Within DFT-PBEsol, orthorhombic La2MgGe3Si3 (Amm2) is found to have an enthalpy of formation of -0.3 eV atom⁻¹.

tetragonal NbP (niobium monophosphide) (I41md) was studied in DFT (r2SCAN) (remark: without LO-TO splitting), where its top zone-centre optical mode equals 389 1/cm. Experimentally, NbP (I41md) has a highest zone-centre phonon of 389.2 cm⁻¹ (non-centrosymmetric body-centred tetragonal (NbAs type), single crystal, 300 K, polarized micro-Raman).

Within PBE+U, triclinic SrV2P4O14 (P-1) is found to have a net magnetic moment μ of 0.2 Bohr magnetons per atom.

Sr2Fe2GeO7 (P21) was studied in PBE+U, where its cell volume per atom equals 15 Å3/atom.

LaY5Al2O12 (Cm) was studied in DFT (r2SCAN), where its effective mass of electrons equals 0.57 m0.

monoclinic Pb4Se3Te (C2/m) ((100) plane strained biaxially by +0.75%) was studied in DFT-PBEsol (remark: doubtful: the gap is so narrow that the bands may be inverted), where its directionally averaged hole effective mass (harmonic mean) equals 0.105 m0.

hexagonal HfZr (P-6m2) was studied in DFT-PBEsol, where its lowest ω_opt(Γ) (< 0 if imaginary) equals 79.97 1/cm.

Within PET-OMat-S (machine-learned potential), cubic CaPd2 (Fd-3m) (same cell size and shape as BaPd2) (remark: without LO-TO splitting) is found to have a top zone-centre optical mode of 162 1/cm.

monoclinic MgZnO2 (C2/m) (at a pressure of 5 GPa) was studied in rigid-ion Morse (force field), where its cell volume per atom equals 9 Å3/atom.

Mo2RhPt (P3m1) was studied in DFT-PBE, where its enthalpy of formation equals 0.0 eV atom⁻¹.

Within PBE+D3, MgTl2N2 (R-3m) is found to have a cell volume per atom of 16 Å3/atom.

orthorhombic Na2O (sodium monoxide) (Pnma) (uniaxially strained by +1% along [100]) was studied in DFT (LDA) (remark: doubtful), where its directionally averaged hole effective mass (harmonic mean) equals 0.974 m0.